First-principles data

We ran WC on CuAu-I-type PtMn (ε_biax = +2.25% in the (110) plane) and found that its net spin moment is 0.00 Bohr magnetons per atom.

We ran PBEsol+SOC on monoclinic ordered RbVBr1.5Cl1.5 in Pm (remark: not the ground state) and found that its net spin moment is 0.60 Bohr magnetons per atom.

When tetragonal FePt2Cd in P4/mmm is calculated with LDA (VWN), the net spin moment is 0.88 Bohr magnetons per atom.

We ran r2SCAN+rVV10 on orthorhombic MnLi5 in Cmmm (at the lattice parameters of MnPt5) and found that its net spin moment is 0.67 Bohr magnetons per atom.

When rhombohedral NiSnO3 in R-3 is calculated with MGGAC, the net spin moment is 0.40 Bohr magnetons per atom.

When tetragonal Mn3MoRu2 in P4/mmm is calculated with DFT (PBEsol) (remark: doubtful), the net spin moment is 1.19 Bohr magnetons per atom.

We ran BLYP on orthorhombic Ca2MnO3 in Immm and found that its net spin moment is 0.00 Bohr magnetons per atom.

We ran DFT (r2SCAN) on Rb2MnCl4Br2 in I4/mmm and found that its net spin moment is 0.33 Bohr magnetons per atom.

When hcp Co in P63/mmc (+1% uniaxial strain along [1-100]) is calculated with DFT (r2SCAN), the net spin moment is 1.73 Bohr magnetons per atom. In the lab, unstrained Co (P63/mmc) shows a saturation moment per atom of 1.8 μB (saturation magnetization).

We ran r2SCANh on NaRuF6 in R-3 (+0.5% biaxial strain in the (0001) plane) and found that its net spin moment is 0.38 Bohr magnetons per atom.

We ran r2SCAN+rVV10 on monoclinic Fe2Pt3Co in C2/m and found that its net spin moment is 1.65 Bohr magnetons per atom.

We ran optB88-vdW on TiV2Mn3 in P4/mmm (remark: doubtful) and found that its net spin moment is 0.11 Bohr magnetons per atom.

When rhombohedral CdHg2Mn2O5 in R3m is calculated with DFT (PBEsol), the net spin moment is 0.90 Bohr magnetons per atom.

When rhombohedral Mn3Co4Zn in R-3m is calculated with r2SCAN+rVV10, the net spin moment is 1.81 Bohr magnetons per atom.

We ran DFT (PBEsol) on L12 CrNi3 (uniaxial [001] strain of -2%) and found that its net spin moment is 0.54 Bohr magnetons per atom.

We ran hybrid DFT (HSE06) on tetragonal Sc5Co4Ni in P4/mmm (uniaxial [100] strain of +0.8%) (remark: doubtful: the cells may be in different spin or electronic states, so their differences needn't come from the stated change) and found that its net spin moment is 0.13 Bohr magnetons per atom.

When rhombohedral CrTiCN in R3m (at 7.5 gigapascals) is calculated with rSCAN, the net spin moment is 0.62 Bohr magnetons per atom.

When hexagonal Fe3Sn (uniaxial [1-100] strain of -0.5%) is calculated with hybrid DFT (HSE06), the net spin moment is 2.16 Bohr magnetons per atom. When Fe3Sn (P63/mmc) is measured, the net moment is 1.7 μB/atom (at 2 K, by SQUID magnetometry, on a single crystal).

When tetragonal Li3UO4 in I4/mmm (+3% [100] uniaxial strain, lateral dimensions fixed) is calculated with HISS, the net spin moment is 0.12 Bohr magnetons per atom.

When Mg2EuAs2 in P-3m1 is calculated with PBEsol+D3(BJ)+U, the net spin moment is 1.40 Bohr magnetons per atom.

When AgMnO2 in C2/m is calculated with HISS (remark: not the ground state), the net spin moment is 1.00 Bohr magnetons per atom.

When θ-MnN (ε_biax = +0.8% in the (001) plane) is calculated with hybrid DFT (HSE06), the net spin moment is 0.00 Bohr magnetons per atom.

When tetragonal GdPt5Al2 in I4/mmm is calculated with HSEsol, the net spin moment is 0.89 Bohr magnetons per atom.

When rhombohedral Ba2LaRuO6 in R-3 (ε_biax = -0.75% in the (0001) plane) is calculated with hybrid DFT (HSE06) (remark: not the ground state), the net spin moment is 0.30 Bohr magnetons per atom.